Simulation summary

At the PBEsol+D3 level, a two-dimensional crystal of Janus SnSSe (space group P3m1) (3 layers) (remark: doubtful) shows an EA of 5.6 eV. According to DFT-LDA, a (0001)-oriented surface of Sc₂O₃ (scandium oxide) (space group R-3c) (4.7 Å film) has an EA of 1.8 eV. According to PBE+D3(BJ), a two-dimensional crystal of SnPtS₂Se₂ (space group Pm) (2 layers) (remark: doubtful) has an EA of 4.4 eV. According to GGA-PBE, a (11-20)-oriented surface of NaLuS₂ (sodium lutetium sulfide) (space group R-3m) (3.9 Å film) has an EA of 2.4 eV. At the PBE0@PBE level, the CdZn₃O₄ (0 1 0) surface (space group Cm) (6.6 Å film) shows an EA of 4.3 eV. According to GGA-PBE, a two-dimensional crystal of BaZrPCl (remark: doubtful) has an EA of 3.3 eV. At the GGA-PBE level, the MgZn₄S₅ (11-20) surface (space group R3m) (7.8 Å film) shows an EA of 3.5 eV. According to HSE06@PBE, a sheet of SnHfO3 (space group R-3) (1 layer) has an EA of 1.5 eV. At the PBE0@PBE level, a two-dimensional crystal of Bi₃SbTe₆ (space group Cm) (1 layer) shows an EA of 3.8 eV. At the LAK level, a (0 1 0)-oriented surface of demicheleite-(I) (bismuth sulfoiodide) (space group Pnma) (8.3 Å film) shows an EA of 3.8 eV. In experiments on BiSI (Pnma), the electron affinity is 4.3 eV (film, nanostructure, UPS ionisation energy minus optical gap). At the GGA-PBE level, a film with its surfaces parallel to the (010) planes of Y₃Sc₂InN₆ (about 7 Å thick ({110} on the underlying tetragonal axes), with Al for the outermost Y) shows an EA of 4.5 eV. At the r2SCAN+D3(BJ) level, a sheet of Mo2S3Te (space group Cm) (2 layers) shows an EA of 4.1 eV. At the GGA-PBEsol level, the InAl₂N₂As (11-20) surface (space group P3m1) (7.0 Å film) shows an EA of 4.6 eV. At the GGA-PBEsol level, the (110) surface of CsCl-type RbI (space group Pm-3m) (9.2 Å film) shows an EA of 1.8 eV. Measurements on RbI (Fm-3m) find an electron affinity of 1.1 eV. According to GGA-PBEsol, a film with its surfaces parallel to the (110) planes of MgZnO₂ (about 8 Å thick ({100} on the underlying cubic axes), with Sn for the outermost Zn) has an EA of 2.8 eV. According to DFT-LDA, a two-dimensional crystal of BiSbTe₃ (space group R3m) (3 layers) (remark: doubtful) has an EA of 4.8 eV.